| compound | space group | measured | functional | volume per atom [Å3/atom] |
|---|---|---|---|---|
| KLi2Sb | R-3m | - | GGA-PBEsol | 27.2 |
| antifluorite sodium selenide | - | volume 26.31 Å³/atom (diffraction) | PET-OMAD-S (machine-learned potential) | 26.0 |